Simulation summary

When unstrained BaTiO3 (R3m) is measured, the highest zone-centre phonon is 522 cm⁻¹ (single crystal, Raman scattering).
Task: estimate the PBEsol result for rhombohedral barium titanium oxide (+1.5% uniaxial strain along [11-20]) (remark: without LO-TO splitting).
Answer: highest phonon wavenumber at q = 0 (without LO–TO splitting) 515 cm-1

Q: What does HISS give for Au4SnSb (P4mm)?
A: The calculated bandgap energy is 0.00 eV.

Q: What does revTPSS give for Al4SeS3Cl4 (P1)?
A: The hole effective mass mh* harmonically averaged over directions is 2.008 mₑ.

Task: estimate the PBEsol result for Co3NiAl8 (Pm-3m).
Answer: average volume per atom 14.7 A^3/atom

Task: estimate the SCAN+rVV10 result for In4AlP4As (I-4m2).
Answer: average volume per atom 24.7 A^3/atom

Q: What does PBEsol0 give for MgZrN2 (R-3m) (-3% biaxial strain in the (0001) plane)?
A: The calculated bandgap energy is 2.36 eV.

Experimentally, NbS2 (3-layer polytype, R3m) has a highest zone-centre phonon of 450 cm⁻¹ (Raman spectroscopy).
Task: estimate the GFN1-xTB (tight binding) result for niobium disulphide (NbS2) (R-3m) (remark: without LO-TO splitting).
Answer: highest phonon wavenumber at q = 0 (without LO–TO splitting) 357 cm-1

Q: What does PBEsol give for Ta4Zr2C3 (P3m1)?
A: The wavenumber of the lowest-lying optical phonon at the Brillouin zone centre (negative if imaginary) is -38.72 cm-1.

Task: estimate the LDA result for GaB2P3 (P3m1) (+0.8% biaxial strain in the (0001) plane).
Answer: average volume per atom 14.2 A^3/atom

Task: estimate the PBEsol result for LaLu3N2Se2F2 (Cm) (+1% biaxial strain in the (010) plane, other dimensions held).
Answer: static dielectric constant κ 15.7

Task: estimate the PBEsol result for NaNbTe2 (P-6m2).
Answer: E_form -0.62 eV per atom

Q: What does r2SCAN give for ScKTe2 (P-3m1) (on the lattice of ScAgTe2)?
A: The mean nearest-neighbour distance is 2.919 angstrom and the mean K-site bond distance (CN = 6) is 3.127 angstrom.